Computed values

TPSS predicts that rock-salt CdSe has an average volume per atom of 23.4 Å^3/atom. In the lab, CdSe (P63mc) shows a volume of 28.05 Å³/atom (diffraction).
DFT-PBE gives TiV2NbO8 (Cmm2) (under +4.5% shear between [001] and [100]) a DOS within ~0.4 eV of E_F of 0.370 states/eV per atom, a degree of spin polarisation around E_F of 93.56 %, a highest spin moment of any atom of 1.419 μB, an E_strain of 6.850 meV/atom and a shear stress σ_s of 4.471 GPa.
DFT-PBE predicts that SnGeSi2O8 (P2/m) (under biaxial strain of +2.4% in the (001) plane, other dimensions fixed) has a calculated minimum direct band gap of 1.549 eV.
HSE06@PBE gives InGa3N4 (P3m1) a calculated minimum direct band gap of 1.796 eV. Experimentally, InGa3N4 (alloy, P63mc) has a band gap of 2.55 eV (film, 105 nm, 295 K, optical transmission).
DFT-PBEsol predicts that Fe2Co5Ni (P4/mmm) has a net magnetic moment μ of 1.67 μ_B/atom.
DFT (r2SCAN) gives ScPb2NbO6 (Pmm2) (uniaxial [010] strain of +0.5%) an E_strain of 0.160 meV/atom and a uniaxial stress σ (positive in tension) of 0.850 GPa.
revPBE predicts that an atomically thin sheet of TiSSe has a calculated minimum direct band gap of 1.015 eV.
optB88-vdW gives ZrSSe (P3m1) (uniaxial [11-20] strain of +1.2%) an E_strain of 1.231 meV/atom and a uniaxial stress σ (positive in tension) of 1.346 GPa.